DFT results

[DFT-PBEsol] rhombohedral WB2 (tungsten diboride) in R-3m, (11-20) surface, 6.0 Å film: surface formation energy = 3.2 J/m2
[DFT (r2SCAN)] Mn3ZnC in Pm-3m: electronic density of states near the Fermi level (within about 0.4 eV) = 0.400 states/eV per atom, spin polarization near the Fermi level = -10.71 %, maximum site-projected spin moment = 3.208 Bohr magnetons [experiment: ordered moment 1.3 μB (powder, for Mn, 295 K, neutron diffraction)]
[BEEF-vdW] orthorhombic TaNb2Ge6 in C222, (001) surface, 20.2 Å film: electronic density of states near the Fermi level (within about 0.2 eV) = 0.560 states/eV per atom
[HSE06+D3] rhombohedral CuBiSeTe in R-3m, sheet, 2 layers: cleavage energy Ecl = 0.2 J/m2
[DFT (r2SCAN)] Sc3PtAu2In3 in P31m, Ni substituting for Au, 1 in 6: a-axis lattice constant = 7.569 angstrom, lattice constant c = 3.588 angstrom, mean distance between the dopant and its 9 nearest neighbours = 2.807 angstrom, ΔV/V (per-atom volumes) = -1.115 %
[hybrid DFT (HSE06)] orthorhombic LaYPd2In4 in Amm2, (010) surface, 6.8 Å film: electronic density of states near the Fermi level (within about 0.2 eV) = 0.548 states/eV per atom
[revTPSS] Zn4Se5O3 in P-43m (remark: doubtful: it includes the strain energy of another functional's geometry): ZnO2–ZnSe2 mixing energy (Fm-3m endmembers as reference) = 132.6 meV per atom
[DFT (r2SCAN)] tetragonal HfCoAl2 in P4/mmm, Ti-for-Hf substitution (TiHf), 1 in 8 (remark: doubtful): net μ_spin per cell = 7.015 Bohr magnetons
[DFT (r2SCAN)] tetragonal ordered Mg7In0.5Ga0.5 in P4/mmm, Pb-for-Ga substitution (PbGa), 1 in 4: substitution energy E_sub = -0.1 eV
[DFT (r2SCAN)] Hf8C3N2 in C2/m, S substituting for C (site 2 of 2), 1 in 6: a-axis lattice constant = 11.30 angstrom, cell length b = 6.526 angstrom, lattice constant c = 5.679 angstrom, mean distance between the dopant and its 6 nearest neighbours = 2.414 angstrom, ΔV/V (per-atom volumes) = 2.095 %
[hybrid DFT (HSE06)] ScGa3Al2P6 in C222: average volume per atom = 21 A^3/atom
[DFT-PBEsol] γ′-Fe3PtN, C-for-N substitution (CN), 25% C: a-axis lattice constant = 3.799 angstrom, mean distance between the dopant and its 6 nearest neighbours = 1.897 angstrom, ΔV/V (per-atom volumes) = 0.121 %
[DFT (LDA)] tetragonal Ba2IrGaN in P4/mmm, Cs-for-Ba substitution (CsBa), 1 in 12 (remark: doubtful: it includes the strain energy of another functional's geometry): substitution energy E_sub = 1.7 eV
[DFT-PBEsol] monoclinic CrWN2 in Cm, neutral N self-interstitial (N_i), 32-atom cell, from the pure elements: formation energy E_f = 2.5 eV
[hybrid DFT (HSE06)] tetragonal Ni3AgCu2Sn2 in P-4m2, neutral Cu antisite on the Sn site (CuSn), 32-atom cell: electronic density of states near the Fermi level (within about 0.4 eV) = 0.364 states/eV per atom
[DFT (LDA)] rhombohedral Ba2AgSi in R3m, (11-20) surface, 4.6 Å film: work function = 1.8 eV